Simulation summary

WC run on (11-20) trigonal InGeGaTe3 surface (P3m1), 8.4 Å thick film finished: density of states N(E) averaged over approximately E_F ± 0.2 eV = 0.229 states/eV per atom
r²SCAN run on (001) monoclinic Sr2O5I surface (C2), 5.6 Å thick film finished: ⟨d_NN⟩ = 2.055 angstrom, film thickness measured between the outermost atomic centers = 3.476 angstrom, separation of the closest pair of atoms = 1.847 angstrom
rev-vdW-DF2+SOC run on trigonal uranium copper phosphide (UCu2P2) (P-3m1) finished: magnetic moment per atom = 0.35 Bohr magnetons per atom
GGA-PBEsol run on Sr4Pd4Au4As4BiSb3 (I4mm) finished: formation energy from the elements = -0.64 eV per atom
vdW-DF2 run on (10-11) rhombohedral intermetallic Fe5Co2 surface (R-3m), 10.1 Å thick film finished: vacuum work function = 4.61 eV
r²SCAN run on stannite Cu2CdGeS4 finished: mean atomic volume = 19.8 Å³/atom [observed: Cu2CdGeS4 (Pmn21): volume 19.85 Å³/atom (diffraction)]
SevenNet-0 (machine-learned potential) run on tetragonal intermetallic Zr2Pd9Al (P4/mmm), neutral aluminum antisite on the palladium site (site 3 of 4), 24-atom supercell, elemental reference states finished: defect formation energy = 0.03 eV
r²SCAN run on (100) tetragonal EuAgSeF surface (P4/nmm), 10.2 Å thick film finished: density of states N(E) averaged over approximately E_F ± 0.2 eV = 1.369 states/eV per atom, spin polarization ratio near the Fermi energy = 99.17 %, maximum local spin moment = 6.569 μB